crystal; symmetry; system; method; remark; result; experiment
AlCd2O4; No. 139; -; RPA@r2SCAN; -; ΔEf -1.67 eV per atom; -
Li2MgS4Sn; No. 7; -; PBEsol+U; -; computed direct band gap 2.523 eV; -
C7H4Cl2O; No. 4; +3% (001) biaxial strain; HSE06+D3; -; volume 13.3 Å3/atom; unstrained C7H4Cl2O (P21): volume = 12.56 Å³/atom (120 K, diffraction)
Ag2AlCu2Ga2InSe4Te4; No. 5; -1% (100) biaxial strain; DFT-r2SCAN; -; computed band gap 0.64 eV; -
CuF6Y; No. 166; -; DFT-r2SCAN; -; computed band gap 1.30 eV; -
VMnFeMg; F-43m; -; DFT-PBEsol; doubtful; volume 12.5 Å3/atom; -
AgAlHfPd; No. 216; -; SCAN; -; volume 16.6 Å3/atom; -
F8Li2YYb; No. 82; -; SevenNet-0 (machine-learned potential); -; ΔEf -3.37 eV per atom; -
CoRu7W2; No. 156; -; BEEF-vdW; -; net spin moment 0.04 μB/atom; -
AsGaInSb; No. 156; in the unit cell of InGaPSb; DFT-PBEsol; -; mean density of states in a window of roughly ±0.2 eV centred on EF 0.131 states/eV per atom; -
lanthanum lutetium oxide (LaLuO3); No. 156; uniaxial ε_[11-20] = +1.5%, ε⊥ = 0; DFT-PBEsol; doubtful; harmonic mean of the directional hole effective masses 1.153 m0; -
Br2I2Sn; No. 15; 2 GPa; DFT (LDA); -; computed band gap 1.63 eV; -